Calculated properties

Calculations on Nb3W4 (Cm) with DFT-PBE (remark: doubtful: the differences between the cells may be largely numerical noise or rounding) yield a DOS near E_F (about ±0.2 eV) of 0.545 states/eV per atom. Calculations on ordered Ge₀.₀₆₂₅Si₀.₉₃₇₅ (Amm2, orthorhombic) with DFT-r2SCAN (remark: doubtful) yield an electron effective mass m* of 0.26 mₑ. With DFT-PBEsol, we obtain for IrRu (P6̄m2, hexagonal) (-3% biaxial (0001) strain at constant perpendicular cell length) a DOS near E_F (about ±0.2 eV) of 0.825 states/eV per atom, a mean Fermi speed of 6.055 10⁵ m/s, a strain-induced change in total energy of 77.00 meV atom⁻¹ and a mean in-plane normal stress in the tension-positive convention of -32.44 GPa. With PET-OMAD-S (machine-learned potential), we obtain for ordered AlP₀.₅Sb₀.₅ (P4/mmm, tetragonal) a cell volume per atom of 19.6 Å³/atom. Calculations on YAlO3 (R32) (-2% biaxial strain in the (0001) plane) with DFT-r2SCAN yield a strain component in the direction normal to (0001) of 2.107 %. With SevenNet-0 (machine-learned potential), we obtain for IrPt3Ni4Si8 (Pm) (+0.8% uniaxial strain along [100]) a cell volume per atom of 13.8 Å³/atom. With PET-OMAD-S (machine-learned potential), we obtain for ordered K₀.₅Na₀.₅ZnF₃ (Fm3̄m, cubic) (3 GPa) (remark: without LO-TO splitting) a maximum zone-center phonon frequency (no LO-TO splitting) of 571 cm^-1. Experimentally, unstrained CuSe (hexagonal CuSe, P63/mmc) has a highest zone-centre phonon of 262 cm⁻¹ (powder, micro-Raman spectroscopy). Calculations on copper(II) selenide (P4/nmm, tetragonal) ([110] axis strained by +1.6%, remaining dimensions unchanged) with PBE+D3(BJ) (remark: without LO-TO splitting) yield a maximum zone-center phonon frequency (no LO-TO splitting) of 235 cm^-1. Calculations on As₂FRbW (P4/mmm, tetragonal) with PET-MAD-S 1.6 (machine-learned potential) (remark: without LO-TO splitting) yield a maximum zone-center phonon frequency (no LO-TO splitting) of 251 cm^-1. Calculations on ordered Sn₀.₃₁₂₅Ge₀.₆₈₇₅ (Pmm2, orthorhombic) (under biaxial strain of -0.75% in the (010) plane) with MACE-MPA-0 (machine-learned potential) yield a cell volume per atom of 26.5 Å³/atom. With DFT-PBEsol, we obtain for AlN₄Ti₂ (Fd3̄m, cubic) (9 GPa) (remark: doubtful) a DOS near E_F (about ±0.4 eV) of 0.406 states/eV per atom. In experiments on HfB2 (P6/mmm), the volume is 9.90 Å³/atom (diffraction). With PET-MAD-S 1.6 (machine-learned potential), we obtain for AlB2-type hafnium diboride a cell volume per atom of 9.8 Å³/atom.